First-principles data

Within r2SCAN+SOC, AuAg4 (I4/m, no. 87) (at 5 GPa) is found to have a volume of 16.6 Å³/atom.
Within r2SCAN meta-GGA, InAlSe2 (C2/c) is found to have a volume of 27.3 Å³/atom.
Within PET-OMAD-S (machine-learned potential), HfTeH2 (R3m, no. 160) is found to have a volume of 13.2 Å³/atom.
Within PET-OMAD-S (machine-learned potential), Ti2ZnGe3 (Amm2, no. 38) (+1% equibiaxial strain in (100)) is found to have a volume of 15.5 Å³/atom.
Experimentally, HgNi (P4/mmm) has a volume of 13.98 Å³/atom (diffraction). Within WC, HgNi (Pm-3m, no. 221) is found to have a volume of 14.6 Å³/atom.
Within SevenNet-0 (machine-learned potential), MgSnTe2 (R-3m, no. 166) (at 2 GPa) is found to have a volume of 28.4 Å³/atom.
KAgF6 (R-3m, no. 166) (at 6 GPa) was studied in GGA-PBEsol, where its volume equals 12.7 Å³/atom.
Mg2Cd4S3Se3 (P3m1) (at 3 GPa) was studied in r2SCAN-L, where its volume equals 25.0 Å³/atom.
Within r2SCAN+SOC, ZrTi5Zn2In4 (I4mm, no. 107) is found to have a volume of 18.2 Å³/atom.
Within r2SCAN meta-GGA, NaLiCdO2 (C2/m) is found to have a volume of 12.8 Å³/atom.
Nb4CuGaC2 (P-6m2, no. 187) was studied in GGA-PBEsol, where its volume equals 13.9 Å³/atom.
Within GGA-PBEsol, In5B2AsSb6 (R3m, no. 160) is found to have a volume of 28.7 Å³/atom.
Within r2SCAN meta-GGA, ZrNiSi (P-62m) is found to have a volume of 14.9 Å³/atom.
CaHfIrAl (F-43m, no. 216) was studied in DFT-LDA, where its volume equals 17.1 Å³/atom.
BaMg2O3 (Immm, no. 71) was studied in GGA-PBEsol, where its volume equals 13.1 Å³/atom.
Within GGA-PBEsol, Si2GeSn (P3m1, no. 156) (-1% equibiaxial strain in (10-10)) is found to have a volume of 23.6 Å³/atom.
ZrTiPt2Si2 (P-4m2, no. 115) (-1.5% equibiaxial strain in (001)) was studied in DFT-LDA, where its volume equals 17.1 Å³/atom.
Within mBEEF, ScRhCd4 (F-43m, no. 216) is found to have a volume of 19.3 Å³/atom.
Within vdW-DF-C09, In3AlP2Sb2 (Pmm2, no. 25) is found to have a volume of 28.8 Å³/atom.
Experiment gives unstrained TiS (P63/mmc) a volume of 15.18 Å³/atom (diffraction). Within PET-MAD-S 1.6 (machine-learned potential), TiS (P63/mmc, no. 194) (-1.2% axial strain in the [1-100] direction) is found to have a volume of 14.8 Å³/atom.
MgZn2Al3 (Cmmm, no. 65) was studied in r2SCAN meta-GGA, where its volume equals 16.4 Å³/atom.
MgCd4Se5 (R3m, no. 160) was studied in HSE06 hybrid DFT, where its volume equals 28.5 Å³/atom.
Sr3AsP (Pmmn, no. 59) was studied in SCAN+rVV10, where its volume equals 31.9 Å³/atom.
Na2Li4PSb (Pmm2, no. 25) was studied in HSE06 hybrid DFT, where its volume equals 20.5 Å³/atom.
Within PBEsol+D3, As2Te3 (C2/m, no. 12) is found to have a volume of 27.2 Å³/atom.
MoNiGa (I4mm, no. 107) was studied in r2SCAN meta-GGA, where its volume equals 13.2 Å³/atom.
Within GGA-PBEsol, K4IBrCl2F4 (Amm2, no. 38) is found to have a volume of 23.7 Å³/atom.
IrRh (I41/amd) was studied in r2SCAN meta-GGA, where its volume equals 13.9 Å³/atom.
Ga3Al2P5 (I-4m2, no. 119) was studied in GFN1-xTB (tight binding), where its volume equals 22.0 Å³/atom.
Mg2LaZn2 (I4/mmm, no. 139) was studied in HSE06 hybrid DFT, where its volume equals 23.4 Å³/atom.
MgIr2Ga (P4/mmm, no. 123) (-1.5% equibiaxial strain in (100)) was studied in SCAN+rVV10, where its volume equals 13.3 Å³/atom.
Cu2InScSe3S (P1, no. 1) was studied in GGA-PBEsol, where its volume equals 22.9 Å³/atom.